TaSiC2 (P3m1, #156), substitutional As impurity at the C site (AsC) (site 5 of 6), sublattice concentration 1/18
functional: PBE
remark: doubtful: it includes the strain energy of another functional's geometry
substitution energy: 1.28 eV

ScGaAl2O6 (Cm)
functional: PBEsol
lattice constant a: 12.36 Å
lattice constant b: 3.060 Å
lattice constant c: 5.785 Å
density: 4.121 g/cm³
mean distance to the nearest neighbour: 1.819 Å
mean distance from Ga to its 6 nearest neighbours: 2.024 Å

PZT 50/50 (Pb2ZrTiO6) (Pmm2, #25), neutral O vacancy (VO) (next to 1 Zr), 30-atom cell, μ_i = μ_i(pure element)
functional: r²SCAN
remark: doubtful: it includes the strain energy of another functional's geometry
formation energy: 5.51 eV

Al3GaIn2P6 (Cm, #8)
functional: PBE
static dielectric constant: 12.0

GeSiO4 (Cmmm, #65), neutral Si vacancy (VSi), 48-atom cell, μ_i = μ_i(pure element)
functional: PET-OMat-S (machine-learned potential)
formation energy: 13.92 eV

SnMgAs2 (R3m, #160), neutral Mg vacancy (VMg), supercell of 28 atoms
functional: PBE
mean outward shift of the defect site's first shell of neighbours: -0.384 Å
largest shift of a host atom: 0.470 Å

Sc2BC2, (110) film, about 9 Å thick, with Be for the outermost Sc
functional: vdW-DF-C09
density of states within about 0.2 eV of the Fermi level: 0.434 states/eV per atom

BiSbSe2Te (P2/m), sheet, 1 layer
functional: HSE06@PBE
calculated band gap: 1.38 eV
expt.: bulk BiSbSe2Te (tetradymite solid solution, R-3m): band gap = 0.3 eV (77 K, scanning tunneling spectroscopy)

IrRu3O8 (P2/m, #10), substitutional N impurity at the O site (NO) (site 4 of 4), 6.25% N substitution
functional: r²SCAN
density of states within about 0.4 eV of the Fermi level: 0.504 states/eV per atom

Al5Zn2 (C2/m, #12), substitutional Hg impurity at the Zn site (HgZn), sublattice concentration 1/10
functional: PBE+D3
density of states within about 0.4 eV of the Fermi level: 0.357 states/eV per atom

VSiC2 (P3m1, #156), neutral Si vacancy (Vac(Si)) (site 2 of 2), supercell of 32 atoms
functional: PBEsol
mean outward shift of the defect site's first shell of neighbours: 0.250 Å
largest shift of a host atom: 0.470 Å

HfSiC2 (P3m1, #156), (11-20) face, 8.2 Å thick film
functional: PBE
ionization energy: 3.37 eV

zinc aluminum selenide (ZnAl2Se4) (I-4, #82), neutral Zn vacancy (VZn), supercell of 35 atoms
functional: LDA
net spin moment of the cell: 1.986 μB
largest spin moment on one atom: 0.364 μB

ZrOSe (P213), (001) surface, 5.8 Å film
functional: PBEsol
calculated band gap: 1.82 eV

InSbSTe2 (R3m, #160)
functional: PET-OMat-S+D3(BJ) (machine-learned potential)
shear modulus (Hill average): 6.65 GPa
Young's modulus (Hill average): 18.86 GPa
elastic constant C11: 62.96 GPa
elastic constant C12: 44.40 GPa
elastic constant C13: 23.72 GPa
elastic constant C33: 48.44 GPa

gallium bismuthide (GaBi) (P4/nmm, #129), (001) face, 18.8 Å thick film
functional: LDA
remark: doubtful
density of states within about 0.2 eV of the Fermi level: 0.308 states/eV per atom

beta-AlLuB4
functional: r²SCAN
remark: doubtful
density of states within about 0.4 eV of the Fermi level: 0.112 states/eV per atom

rutile SnO2 (P42/mnm), (100) surface, 11.9 Å film
functional: HSE06@PBE
electron affinity: 6.40 eV
expt.: SnO2 (P42/mnm): electron affinity = 4.8 eV

SnSi4C3Ge2 (Cm, #8), substitutional B impurity at the C site (BC) (site 1 of 3), 11.1% B substitution
functional: PBE
lattice constant a: 13.04 Å
lattice constant b: 3.186 Å
lattice constant c: 9.369 Å
mean distance from the doped site to its 3 nearest neighbours: 1.966 Å
change in volume per atom: 1.457 %

SnGe (P63/mmc, #194)
functional: LDA
remark: doubtful
density of states within about 0.2 eV of the Fermi level: 0.501 states/eV per atom

Al2Lu2GeSi (Imm2, #44), (100) face, 7.9 Å thick film
functional: PBEsol
surface energy: 1.22 J/m²

SiGe (P63mc), (10-10) surface, 13.6 Å film, hydrogen-capped
functional: r²SCAN
electron affinity: 3.64 eV

ThCr2Si2-type Rh2BaAs2 (I4/mmm, #139), (101) face, 3.8 Å thick film
functional: PBEsol
surface energy: 1.10 J/m²

VMnO4 (Pmn21, #31), neutral Mn vacancy (Vac(Mn)), supercell of 24 atoms
functional: PBE
mean outward shift of the defect site's first shell of neighbours: 0.131 Å
largest shift of a host atom: 0.360 Å